Simulation summary

Crystal  Space group  Case  Method  Remark  Result  experimental value
C2H2Cl4  P21/c  -  rVV10  without LO-TO splitting  top zone-centre optical mode 3031 cm^-1  -
Hf2OCl5  #139  (001) biaxial strain, ε = -1%  mBEEF  -  computed energy gap 0.0 eV  -
WVSSe3  #156  -  r²SCAN+rVV10  -  DOS near E_F (about ±0.2 eV) 0.521 states/eV per atom  -
HfSnSe4  #164  (0001) biaxial strain, ε = -1%  r²SCAN+D3(BJ)  -  strain energy 2.407 meV atom⁻¹; average in-plane normal stress (+ tensile, − compressive) -1.487 GPa  -
PdCuSn4  #123  +1.5% uniaxial strain parallel to [001]  PBEsol  -  V/N 22 A^3/atom  -
Cd2Zn3Se3Te2  #160  P = 1.5 GPa  SOGGA  -  V/N 26 A^3/atom  -
MnCo3  P63/mmc  -2% biaxial strain in the (0001) plane  r²SCAN-L  -  DOS near E_F (about ±0.2 eV) 1.272 states/eV per atom; spin polarization P close to the Fermi level 59.81 %; largest single-site spin moment (m_max) 1.626 Bohr magnetons  unstrained Co0.75Mn0.25 (alloy, Fm-3m): ordered moment = 0.6 μB (for Co, average moment)
USn  #166  -  r2SCAN  -  V/N 24 A^3/atom  -
Rb2NiH4  I4/mmm  -  SCAN  doubtful: it includes the strain energy of another functional's geometry  heat of formation -0.3 eV atom⁻¹  -
ordered CdSe0.5Te0.5  #156  -  Stillinger-Weber (force field)  -  V/N 31 A^3/atom  -
TiNbO4  I-4m2  -  LDA  -  magnetic moment per atom 0.1 Bohr magnetons per atom  -
YCoOsGe2  I-4m2  -  AM05  -  V/N 17 A^3/atom  -
Ti4InN3  #194  -  MACE-MPA-0 (machine-learned potential)  -  V/N 12 A^3/atom  -
CuFeBr2I2  #1  -  HSE03  -  computed energy gap 1.8 eV  -
Pt3Hg5  Cmmm  -  r²SCAN-L  -  heat of formation 0.1 eV atom⁻¹  -
Ta6Ni7  #166  -  HSEsol  -  V/N 13 A^3/atom  -
NbMoIr6  #187  +2.4% uniaxial strain parallel to [1-100]  r2SCAN  doubtful: the average over energy may be far from the value at the Fermi level itself, and can even change the other way  DOS near E_F (about ±0.2 eV) 0.471 states/eV per atom  -
ordered Cd0.5Zn0.5Se  #156  (0001) biaxial strain, ε = -2.4%  PET-OMat-S+D3(BJ) (machine-learned potential)  -  minimum optical phonon frequency ω_min at the Γ point (imaginary modes negative) 35.57 cm^-1  -
Ba2SrBr6  #189  -  SevenNet-l3i5 (machine-learned potential)  -  bulk elastic modulus 30 GPa  -
Ce2S2Te  #139  -  MACE-MPA-0 (machine-learned potential)  -  V/N 28 A^3/atom  -
MgIrLi2  #123  -  HSE06  -  energy difference ΔE with respect to the I4/mmm phase 17.72 meV atom⁻¹  -
CoRhNi4Zn2C2  I4/mmm  -  rev-vdW-DF2  -  computed energy gap 0.0 eV  -
K4CuAgSbBi  #8  +1.5% uniaxial strain parallel to [001]  ωB97X  -  computed energy gap 5.2 eV  -
Zr2NiSi  #59  -  PBEsol  -  V/N 17 A^3/atom  -
Ni6ZnPb  P-6m2  -  v2-sregTM  -  DOS near E_F (about ±0.2 eV) 0.927 states/eV per atom; spin polarization P close to the Fermi level -59.40 %; largest single-site spin moment (m_max) 0.270 Bohr magnetons  -
Fe3Pt2Ni  P3m1  -  LDA  -  DOS near E_F (about ±0.2 eV) 1.067 states/eV per atom; spin polarization P close to the Fermi level -63.94 %; largest single-site spin moment (m_max) 2.857 Bohr magnetons  -
TaZr3SnO10  #160  -  PBEsol  -  V/N 11 A^3/atom  -
Ta2N  #162  -  r2SCAN  -  DOS near E_F (about ±0.2 eV) 0.325 states/eV per atom  -
AsSb5  #8  (001) biaxial strain, ε = -1.6%  HSE06+D3(BJ)  doubtful  computed energy gap 0.3 eV  -
LaCoIn6  P4/mmm  -  PET-OMat-S (machine-learned potential)  -  V/N 25 A^3/atom  -
Nb2Ru  P-3m1  -  r2SCAN  -  heat of formation -0.3 eV atom⁻¹  -
Cs2Hg2Te3  #12  -  PBEsol  -  minimum optical phonon frequency ω_min at the Γ point (imaginary modes negative) -32.61 cm^-1  -